{"formula": "AlB2-type scandium diboride", "sg": "P6/mmm", "case": "at 15 GPa", "xc": "PET-OMAD-S (machine-learned potential)", "shear modulus (Hill average) [GPa]": 218.4, "Young's modulus (Hill average) [GPa]": 499.8, "elastic constant C11 [GPa]": 567.9, "elastic constant C12 [GPa]": 81.41, "elastic constant C13 [GPa]": 101.7, "elastic constant C33 [GPa]": 417.9, "measured": "ScB2 (P6/mmm) at ambient pressure: Young's modulus = 480 GPa (experiment quoted from Levchenko et al.)"}
{"formula": "cubic magnesium stannide", "xc": "PET-OMAD-S (machine-learned potential)", "shear modulus (Hill average) [GPa]": 21.65, "Young's modulus (Hill average) [GPa]": 55.63, "elastic constant C11 [GPa]": 66.41, "elastic constant C12 [GPa]": 31.42, "elastic constant C44 [GPa]": 24.96, "Poisson's ratio (Hill average)": 0.285, "measured": "shear modulus = 34.2 GPa (single crystal, isotropic average of measured single-crystal elastic constants), C11 = 82.4 GPa (300 K), C12 = 20.8 GPa, C44 = 36.6 GPa (sound velocities)"}
{"formula": "SrGa₄", "sg": "Fmmm", "xc": "PET-OMAD-S (machine-learned potential)", "shear modulus (Hill average) [GPa]": 15.44, "Young's modulus (Hill average) [GPa]": 42.13, "elastic constant C11 [GPa]": 64.14, "elastic constant C12 [GPa]": 49.86, "elastic constant C13 [GPa]": 35.82, "elastic constant C33 [GPa]": 97.08}
{"formula": "CdZn₂S₂Se", "sg": "I4̄m2", "xc": "PET-OMat-S (machine-learned potential)", "shear modulus (Hill average) [GPa]": 25.80, "Young's modulus (Hill average) [GPa]": 67.44, "elastic constant C11 [GPa]": 99.18, "elastic constant C12 [GPa]": 26.63, "elastic constant C13 [GPa]": 48.00, "elastic constant C33 [GPa]": 81.45}
{"formula": "HfSnTe₄", "sg": "I4̄", "xc": "GGA-PBEsol", "shear modulus (Hill average) [GPa]": 6.51, "Young's modulus (Hill average) [GPa]": 17.03, "elastic constant C11 [GPa]": 19.05, "elastic constant C12 [GPa]": 10.37, "elastic constant C13 [GPa]": 13.42, "elastic constant C33 [GPa]": 23.91}
{"formula": "MoCoAgCu", "sg": "F4̄3m", "xc": "EAM (force field)", "shear modulus (Hill average) [GPa]": 44.18, "Young's modulus (Hill average) [GPa]": 119.7, "Poisson's ratio (Hill average)": 0.355}
{"formula": "Ti₂Li", "sg": "P6₃/mmc", "xc": "PET-OMat-S (machine-learned potential)", "shear modulus (Hill average) [GPa]": 32.57, "Young's modulus (Hill average) [GPa]": 85.13, "elastic constant C11 [GPa]": 111.8, "elastic constant C12 [GPa]": 57.76, "elastic constant C13 [GPa]": 47.70, "elastic constant C33 [GPa]": 132.0}
{"formula": "GaAl₂N₂As", "sg": "I4̄m2", "xc": "PET-OMAD-S (machine-learned potential)", "shear modulus (Hill average) [GPa]": 53.89, "Young's modulus (Hill average) [GPa]": 142.0, "elastic constant C11 [GPa]": 174.4, "elastic constant C12 [GPa]": 102.9, "elastic constant C13 [GPa]": 105.8, "elastic constant C33 [GPa]": 188.0}
{"formula": "ordered Mg₀.₅Zn₀.₅O", "sg": "R3̄m", "xc": "GGA-PBEsol", "shear modulus (Hill average) [GPa]": 84.61, "Young's modulus (Hill average) [GPa]": 218.2, "elastic constant C11 [GPa]": 309.7, "elastic constant C12 [GPa]": 110.6, "elastic constant C13 [GPa]": 98.82}
{"formula": "Li2RhAl", "sg": "F-43m", "xc": "PET-OMAD-S (machine-learned potential)", "shear modulus (Hill average) [GPa]": 38.61, "Young's modulus (Hill average) [GPa]": 100.5, "elastic constant C11 [GPa]": 112.8, "elastic constant C12 [GPa]": 70.58, "elastic constant C44 [GPa]": 57.83, "Poisson's ratio (Hill average)": 0.302}
{"formula": "antiperovskite Sr₃NSb", "sg": "Pm3̄m", "xc": "PET-OMAD-S (machine-learned potential)", "shear modulus (Hill average) [GPa]": 44.01, "Young's modulus (Hill average) [GPa]": 102.2, "elastic constant C11 [GPa]": 114.3, "elastic constant C12 [GPa]": 18.33, "elastic constant C44 [GPa]": 41.52, "highest zone-centre vibration of the computed cell [cm⁻¹]": 244.6}
{"formula": "Cs₂ClF", "sg": "P4/mmm", "xc": "GGA-PBEsol", "shear modulus (Hill average) [GPa]": 7.89, "Young's modulus (Hill average) [GPa]": 20.58, "highest zone-centre vibration of the computed cell [cm⁻¹]": 149.6, "Poisson's ratio (Hill average)": 0.303, "longitudinal speed of sound in a polycrystal [km/s]": 2.720, "transverse speed of sound in a polycrystal [km/s]": 1.445}
{"formula": "B1 potassium bromide", "case": "at 3 GPa", "xc": "PET-OMAD-S (machine-learned potential)", "shear modulus (Hill average) [GPa]": 9.81, "Young's modulus (Hill average) [GPa]": 26.51, "elastic constant C11 [GPa]": 71.66, "elastic constant C12 [GPa]": 8.84, "elastic constant C44 [GPa]": 3.26, "Poisson's ratio (Hill average)": 0.352, "measured": "KBr (Fm-3m) at ambient pressure: shear modulus = 7.85 GPa, C12 = 5.6 GPa (single crystal, extrapolated to 0 K), C44 = 5.05 GPa (adiabatic), Poisson's ratio = 0.276 (298 K, adiabatic, Hill average of single-crystal elastic constants, ultrasonic); KBr (cubic, Fm-3m) at ambient pressure: Young's modulus = 26.9 GPa (single crystal), C11 = 34.68 GPa (single crystal, 298 K)"}
{"formula": "SnGeSi4", "sg": "I-4m2", "xc": "PET-OMAD-S (machine-learned potential)", "shear modulus (Hill average) [GPa]": 37.25, "Young's modulus (Hill average) [GPa]": 95.64, "elastic constant C11 [GPa]": 131.5, "elastic constant C12 [GPa]": 35.20, "elastic constant C13 [GPa]": 55.20, "elastic constant C33 [GPa]": 108.8}
{"formula": "antifluorite potassium sulphide", "case": "at 8 GPa", "xc": "GGA-PBEsol", "shear modulus (Hill average) [GPa]": 6.63, "Young's modulus (Hill average) [GPa]": 19.07, "elastic constant C11 [GPa]": 63.59, "elastic constant C12 [GPa]": 46.24, "elastic constant C44 [GPa]": 5.53}
{"formula": "CoAgAl₃", "sg": "P3m1", "xc": "MACE-MPA-0 (machine-learned potential)", "shear modulus (Hill average) [GPa]": 63.88, "Young's modulus (Hill average) [GPa]": 163.1, "elastic constant C11 [GPa]": 193.3, "elastic constant C12 [GPa]": 78.36, "elastic constant C13 [GPa]": 76.67, "elastic constant C33 [GPa]": 254.6}
{"formula": "tantalum (Ta)", "sg": "Im3̄m", "xc": "PET-OMAD-S (machine-learned potential)", "shear modulus (Hill average) [GPa]": 25.75, "Young's modulus (Hill average) [GPa]": 73.69, "elastic constant C11 [GPa]": 205.3, "elastic constant C12 [GPa]": 163.4, "elastic constant C44 [GPa]": 29.54, "highest zone-centre vibration of the computed cell [cm⁻¹]": 167.1, "measured": "shear modulus = 69 GPa (annealed), Young's modulus = 186 GPa (wire), C11 = 267 GPa (single crystal, 300 K), C12 = 161 GPa (bcc), C44 = 82 GPa (bcc)"}
{"formula": "CdCSe3", "sg": "R-3c", "xc": "GGA-PBE", "shear modulus (Hill average) [GPa]": 11.09, "Young's modulus (Hill average) [GPa]": 30.28, "elastic constant C11 [GPa]": 68.69, "elastic constant C12 [GPa]": 36.76, "elastic constant C13 [GPa]": 26.70}
{"formula": "NaHF2", "sg": "R-3m", "case": "at 2 GPa", "xc": "GGA-PBEsol", "shear modulus (Hill average) [GPa]": 7.84, "Young's modulus (Hill average) [GPa]": 22.22, "elastic constant C11 [GPa]": 52.74, "elastic constant C12 [GPa]": 27.98, "elastic constant C13 [GPa]": 39.62}
{"formula": "beta-LiPb", "sg": "Pm-3m", "xc": "PET-OMAD-S (machine-learned potential)", "shear modulus (Hill average) [GPa]": 13.03, "Young's modulus (Hill average) [GPa]": 34.64, "elastic constant C11 [GPa]": 50.46, "elastic constant C12 [GPa]": 25.38, "elastic constant C44 [GPa]": 13.37, "Poisson's ratio (Hill average)": 0.329}
{"formula": "cubic perovskite potassium zinc fluoride", "xc": "GGA-PBEsol", "shear modulus (Hill average) [GPa]": 36.64, "Young's modulus (Hill average) [GPa]": 95.43, "elastic constant C11 [GPa]": 138.0, "elastic constant C12 [GPa]": 51.69, "elastic constant C44 [GPa]": 32.83, "Poisson's ratio (Hill average)": 0.302, "measured": "shear modulus = 39.2 GPa (Voigt average of measured elastic constants), C11 = 134.5 GPa, C12 = 52.7 GPa, C44 = 38.1 GPa, Poisson's ratio = 0.289 (perovskite, 295 K, Hill average of measured single-crystal constants, ultrasonic pulse)"}
{"formula": "rocksalt zinc oxide", "sg": "Fm3̄m", "xc": "GGA-PBEsol", "shear modulus (Hill average) [GPa]": 69.57, "Young's modulus (Hill average) [GPa]": 185.8, "energy relative to the wurtzite structure [meV/atom]": 110.5, "Poisson's ratio (Hill average)": 0.336, "longitudinal speed of sound in a polycrystal [km/s]": 6.360, "measured": "ZnO (P63mc): shear modulus = 47 GPa, Young's modulus = 123 GPa, longitudinal speed of sound = 6.4 km/s (300 K); ZnO (hexagonal, P63mc): Poisson's ratio = 0.358 (293 K, polycrystal average from single-crystal data)"}
{"formula": "CaMg₂Sb₂", "sg": "C2/m", "xc": "PET-OMAD-S (machine-learned potential)", "shear modulus (Hill average) [GPa]": 26.56, "Young's modulus (Hill average) [GPa]": 65.18, "Poisson's ratio (Hill average)": 0.227, "longitudinal speed of sound in a polycrystal [km/s]": 4.345, "transverse speed of sound in a polycrystal [km/s]": 2.582, "elastic Debye temperature [K]": 281.3, "measured": "CaMg2Sb2 (P-3m1): longitudinal speed of sound = 4.33 km/s (polycrystal), transverse speed of sound = 2.716 km/s (polycrystal)"}
{"formula": "lime (CaO)", "case": "at 16 GPa", "xc": "PET-OMAD-S (machine-learned potential)", "shear modulus (Hill average) [GPa]": 92.00, "Young's modulus (Hill average) [GPa]": 234.6, "elastic constant C11 [GPa]": 366.9, "elastic constant C12 [GPa]": 77.05, "elastic constant C44 [GPa]": 67.30, "Poisson's ratio (Hill average)": 0.275, "measured": "CaO (Fm-3m) at ambient pressure: Young's modulus = 200 GPa (ceramic), C12 = 60 GPa, C44 = 80 GPa (Brillouin scattering); CaO (lime, Fm-3m) at ambient pressure: C11 = 224 GPa (single crystal, 298 K); CaO (rock salt, Fm-3m) at ambient pressure: shear modulus = 81.4 GPa (298 K, Hill average of single-crystal constants, ultrasonic pulse), Poisson's ratio = 0.212 (298 K, Hill average of single-crystal constants, ultrasonic pulse)"}
{"formula": "rocksalt potassium iodide", "xc": "GGA-PBE", "shear modulus (Hill average) [GPa]": 5.80, "Young's modulus (Hill average) [GPa]": 14.81, "elastic constant C11 [GPa]": 25.39, "elastic constant C12 [GPa]": 3.85, "elastic constant C44 [GPa]": 3.74, "measured": "shear modulus = 6.21 GPa, Young's modulus = 14 GPa, C11 = 27.6 GPa (NaCl structure, single crystal, 298 K, adiabatic, ultrasonic), C12 = 4.5 GPa (ultrasonic pulse technique), C44 = 3.69 GPa (fcc, single crystal, 300 K, adiabatic, ultrasonic)"}
{"formula": "HfZr3Al2C2", "sg": "P3m1", "xc": "PET-OMat-S (machine-learned potential)", "shear modulus (Hill average) [GPa]": 86.33, "Young's modulus (Hill average) [GPa]": 209.7, "elastic constant C11 [GPa]": 242.8, "elastic constant C12 [GPa]": 69.38, "elastic constant C13 [GPa]": 59.80, "elastic constant C33 [GPa]": 237.5}
{"formula": "TiAgAl₂", "sg": "P4/mmm", "xc": "PET-OMAD-S (machine-learned potential)", "shear modulus (Hill average) [GPa]": 51.40, "Young's modulus (Hill average) [GPa]": 133.1, "elastic constant C11 [GPa]": 161.7, "elastic constant C12 [GPa]": 79.72, "elastic constant C13 [GPa]": 89.99, "elastic constant C33 [GPa]": 133.2}
{"formula": "TaVMoC₂", "sg": "R3m", "xc": "PET-OMat-S (machine-learned potential)", "shear modulus (Hill average) [GPa]": 128.0, "Young's modulus (Hill average) [GPa]": 329.1, "elastic constant C11 [GPa]": 446.5, "elastic constant C12 [GPa]": 134.5, "elastic constant C13 [GPa]": 179.2, "elastic constant C33 [GPa]": 423.6}
{"formula": "rock-salt SrSe", "sg": "Fm-3m", "case": "at 8 GPa", "xc": "GGA-PBEsol", "shear modulus (Hill average) [GPa]": 37.22, "Young's modulus (Hill average) [GPa]": 96.35, "elastic constant C11 [GPa]": 191.0, "elastic constant C12 [GPa]": 21.59, "elastic constant C44 [GPa]": 19.87}
{"formula": "PbSnSe₂", "sg": "R3̄m", "xc": "GGA-PBEsol", "shear modulus (Hill average) [GPa]": 31.58, "Young's modulus (Hill average) [GPa]": 79.45, "elastic constant C11 [GPa]": 94.73, "elastic constant C12 [GPa]": 26.45, "elastic constant C13 [GPa]": 42.58, "elastic constant C33 [GPa]": 79.71}
{"formula": "gallium(III) sulfide (Ga₂S₃)", "sg": "R3̄c", "xc": "PET-OMAD-S (machine-learned potential)", "shear modulus (Hill average) [GPa]": 28.80, "Young's modulus (Hill average) [GPa]": 78.14, "elastic constant C11 [GPa]": 148.0, "elastic constant C12 [GPa]": 79.23, "elastic constant C13 [GPa]": 54.27, "elastic constant C33 [GPa]": 147.3}
{"formula": "Cs₂PtC₂", "sg": "P3̄m1", "xc": "GGA-PBEsol", "shear modulus (Hill average) [GPa]": 15.95, "Young's modulus (Hill average) [GPa]": 42.00, "elastic constant C11 [GPa]": 36.26, "elastic constant C12 [GPa]": 19.43, "elastic constant C13 [GPa]": 10.39}